We ran DFT-PBEsol on WZr3 [Immm] and found that its polycrystalline shear wave velocity is 2.210 km s⁻¹ and its Debye temperature from elastic constants is 270.3 K.

When iron mononitride (FeN) [I4/mmm] is calculated with DFT-PBEsol, the polycrystalline shear wave velocity is 3.460 km s⁻¹ and the Debye temperature from elastic constants is 577.0 K.

We ran HSEsol on hafnium titanate (HfTiO4) [Pm] and found that its polycrystalline shear wave velocity is 3.644 km s⁻¹ and its Debye temperature from elastic constants is 564.1 K.

When Al5As4Sb [I-4] is calculated with DFT-PBEsol, the polycrystalline shear wave velocity is 3.097 km s⁻¹ and the Debye temperature from elastic constants is 355.3 K.

When Pb2CaTe3 [Immm] is calculated with DFT-r2SCAN, the polycrystalline shear wave velocity is 1.913 km s⁻¹ and the Debye temperature from elastic constants is 194.6 K.

When HgGa2Te2Se2 [P1] is calculated with DFT-PBEsol, the polycrystalline shear wave velocity is 1.705 km s⁻¹ and the Debye temperature from elastic constants is 184.9 K.

When Zn2RuZr3 [I4/mmm] (I4/mmm ordered phase, 67% dissimilar pairs) is calculated with MACE-MPA-0 (machine-learned potential), the polycrystalline shear wave velocity is 2.053 km s⁻¹ and the Debye temperature from elastic constants is 262.4 K.

When BiZr6Ti [P-3] is calculated with MACE-MPA-0 (machine-learned potential), the polycrystalline shear wave velocity is 2.046 km s⁻¹ and the Debye temperature from elastic constants is 240.7 K.

When AlInHg2Cl4 [Cm] is calculated with DFT-r2SCAN, the polycrystalline shear wave velocity is 0.747 km s⁻¹ and the Debye temperature from elastic constants is 79.34 K.

When BaIrAlO6 [P-31c] is calculated with SevenNet-l3i5 (machine-learned potential), the polycrystalline shear wave velocity is 2.464 km s⁻¹ and the Debye temperature from elastic constants is 335.0 K.

When BiPd6Pb [Cmmm] (Cmmm atomic arrangement) is calculated with MACE-MPA-0 (machine-learned potential), the polycrystalline shear wave velocity is 1.775 km s⁻¹ and the Debye temperature from elastic constants is 228.2 K.

We ran DFT-PBEsol on Ni5Ti [C2/m] and found that its polycrystalline shear wave velocity is 3.233 km s⁻¹ and its Debye temperature from elastic constants is 485.0 K.

We ran SOGGA11 on BeHg3S4 [Amm2] and found that its polycrystalline shear wave velocity is 1.604 km s⁻¹ and its Debye temperature from elastic constants is 184.0 K.

When IrFeLaSi2 [F222] (F222 atomic arrangement) is calculated with PET-OMat-S (machine-learned potential), the polycrystalline shear wave velocity is 3.151 km s⁻¹ and the Debye temperature from elastic constants is 403.1 K.

We ran DFT-PBEsol on MnMg3N2O [P4/mmm] and found that its polycrystalline shear wave velocity is 4.995 km s⁻¹ and its Debye temperature from elastic constants is 744.4 K.

We ran DFT-PBEsol on Sr4SSe3 [Cmmm] and found that its polycrystalline shear wave velocity is 2.622 km s⁻¹ and its Debye temperature from elastic constants is 281.3 K.

When SrB2S4 [Cccm] is calculated with DFT-PBEsol, the polycrystalline shear wave velocity is 3.014 km s⁻¹ and the Debye temperature from elastic constants is 374.3 K.

When Mn4V3Ti [Fmmm] is calculated with PET-OMat-S (machine-learned potential), the polycrystalline shear wave velocity is 3.647 km s⁻¹ and the Debye temperature from elastic constants is 527.2 K.

When Fe3Al2Si [P-3m1] is calculated with DFT-PBEsol, the polycrystalline shear wave velocity is 4.542 km s⁻¹ and the Debye temperature from elastic constants is 675.8 K.

We ran DFT-PBEsol on Al3InSbAs3 [P3m1] and found that its polycrystalline shear wave velocity is 2.673 km s⁻¹ and its Debye temperature from elastic constants is 300.6 K.

We ran DFT (LDA) on GaInB2N4 [P3m1] and found that its polycrystalline shear wave velocity is 3.666 km s⁻¹ and its Debye temperature from elastic constants is 585.9 K.

We ran DFT-PBEsol on Cd2Mn [P4/mmm] (with the lattice vectors of MnAl2) and found that its polycrystalline shear wave velocity is 2.795 km s⁻¹ and its Debye temperature from elastic constants is 374.5 K.

When MgSiAsP [P1] (P1 ordered phase, 58% dissimilar pairs) is calculated with SevenNet-0 (machine-learned potential), the polycrystalline shear wave velocity is 2.751 km s⁻¹ and the Debye temperature from elastic constants is 325.3 K.

When HfTa3Nb4 [I4/mmm] is calculated with PET-OMat-S (machine-learned potential), the polycrystalline shear wave velocity is 1.306 km s⁻¹ and the Debye temperature from elastic constants is 166.7 K.

We ran DFT-r2SCAN on TiGeO4 [I-4] (remark: doubtful: two programs disagree under PBEsol) and found that its polycrystalline shear wave velocity is 2.131 km s⁻¹.

We ran DFT-PBEsol on SnAuSr2 [Amm2] (with the lattice vectors of Sr2AuAl) and found that its polycrystalline shear wave velocity is 1.365 km s⁻¹ and its Debye temperature from elastic constants is 146.6 K.

We ran DFT-PBEsol on MnFePtNi [Imm2] and found that its polycrystalline shear wave velocity is 2.826 km s⁻¹ and its Debye temperature from elastic constants is 408.0 K.

We ran Stillinger-Weber (force field) on Zn2HgCdTe4 [Amm2] (Cm ordered phase, 46% dissimilar pairs) and found that its polycrystalline shear wave velocity is 1.730 km s⁻¹ and its Debye temperature from elastic constants is 183.9 K.

We ran DFT-PBEsol on Fe2PtPdNi2 [P4/mmm] and found that its polycrystalline shear wave velocity is 2.732 km s⁻¹ and its Debye temperature from elastic constants is 394.2 K.

We ran DFT (LDA) on Pd3V [P6_3/mmc] and found that its polycrystalline shear wave velocity is 2.616 km s⁻¹ and its Debye temperature from elastic constants is 366.1 K. In experiments on Pd3V (I4/mmm), the transverse speed of sound is 2.664 km/s (polycrystal, ultrasonic).

We ran PET-OMat-S (machine-learned potential) on Zn2Hg2MgTe5 [C222_1] and found that its polycrystalline shear wave velocity is 1.653 km s⁻¹ and its Debye temperature from elastic constants is 170.8 K.

We ran DFT-r2SCAN on Ni8Ir [I4/mmm] and found that its polycrystalline shear wave velocity is 3.156 km s⁻¹ and its Debye temperature from elastic constants is 470.8 K.